[r2SCAN] Na2YInO4 (P2/m) (remark: without LO-TO splitting): highest Γ-point phonon frequency = 524 cm⁻¹
[r2SCAN+D3(BJ)] Ge2Sb2O (Cmc21): mean density of states in a window of roughly ±0.2 eV centred on EF = 0.044 states/eV per atom
[r2SCAN] Cd₄SSe₂Te (R3m, no. 160), +2% biaxial strain in the (10-10) plane, other dimensions held: ⟨dNN⟩ = 2.670 Å, distance from cadmium to the closest atom in its first coordination shell = 2.571 Å, maximum distance from Cd to its first-shell neighbors = 2.875 Å
[PBEsol] In₄GeS₃ (I4/mmm, no. 139) (remark: without LO-TO splitting): highest Γ-point phonon frequency = 211 cm⁻¹
[PBEsol] Na₃TaSe₃S (Cm, no. 8): theoretical VBM–CBM gap = 2.24 eV
[vdW-DF3-opt1] YRhTe (F4̄3m, no. 216): theoretical minimum vertical band gap = 0.306 eV
[LDA] Sc₂SiGe (Pm, no. 6): mean density of states in a window of roughly ±0.4 eV centred on EF = 0.537 states/eV per atom
[vdW-DF3-opt1] rhombohedral graphite (C) (R3̄m, no. 166), at 1 GPa: average volume per atom = 8.4 Å^3/atom; vs expt.: C (R-3m) at ambient pressure: volume = 8.74 Å³/atom (diffraction)
[r2SCAN] GaAl₃P₂As₂ (Pmm2, no. 25): formation energy per atom = -0.63 eV atom⁻¹
[SevenNet-0 (machine-learned potential)] Mo2Pd5Ir (Amm2), +3.38% shear strain between [100] and [001]: lowest Γ-point phonon frequency excluding acoustic modes (imaginary reported as negative) = 62.64 cm⁻¹
[r2SCAN] MgY₃S (Pm3̄m, no. 221): formation energy per atom = -0.88 eV atom⁻¹
[r2SCAN] InGa₃P₂As₂ (Pm, no. 6), on the lattice of InGa3P2Sb2: ⟨dNN⟩ = 2.521 Å, average As-site bond length (4 nearest neighbors) = 2.593 Å
[OFR2] HfTiNbN₃ (I4mm, no. 107), at 4.5 GPa: average volume per atom = 10.5 Å^3/atom
[r2SCAN+SOC] HfMoGa (Imma, no. 74): average volume per atom = 17.2 Å^3/atom
[PET-OMat-S (machine-learned potential)] Pb4Ge3Sn (R3m): average volume per atom = 34.8 Å^3/atom
[rev-vdW-DF2] NbTi₃C₄ (Pmmm, no. 47): mean density of states in a window of roughly ±0.2 eV centred on EF = 0.259 states/eV per atom
[PBEsol] Ge₅Se₄Te (Immm, no. 71): density ρ = 5.992 g/cm^3, ⟨dNN⟩ = 2.787 Å, lattice constant a = 3.982 Å, lattice constant b = 5.646 Å, unit cell dimension c = 19.89 Å, average Ge-site bond length (6 nearest neighbors) = 2.818 Å
[AM05] Zn2Sn3O8 (C2/m): average volume per atom = 12.5 Å^3/atom
[non-SCC DFTB (tight binding)] β-cristobalite SiO₂ (I4̄2d, no. 122), +1.2% shear strain between [110] and [001]: E(ε) − E(0) = 0.160 meV atom⁻¹, shear stress component = 0.306 GPa
[PBEsol] AuMnS₂ (R3̄m, no. 166), on the lattice of AuCoS2: mean density of states in a window of roughly ±0.2 eV centred on EF = 0.285 states/eV per atom, ⟨vF⟩ = 2.111 10⁵ m/s, spin polarization around the Fermi energy = -96.96 %, maximum local spin moment = 1.901 μ_B
[SCAN+rVV10] Ca₂IrPt₃ (R3̄m, no. 166): mean density of states in a window of roughly ±0.2 eV centred on EF = 0.407 states/eV per atom
[optB86b-vdW] Cd2Ge2AsP3 (C2), -1% uniaxial strain along [100]: theoretical minimum vertical band gap = 0.492 eV
[HSE06+D3] Pb₂MgI₆ (P3̄1m, no. 162) (remark: without LO-TO splitting): highest Γ-point phonon frequency = 189 cm⁻¹
[r2SCAN] Cu₃Pd (R3̄m, no. 166): lowest Γ-point phonon frequency excluding acoustic modes (imaginary reported as negative) = -40.98 cm⁻¹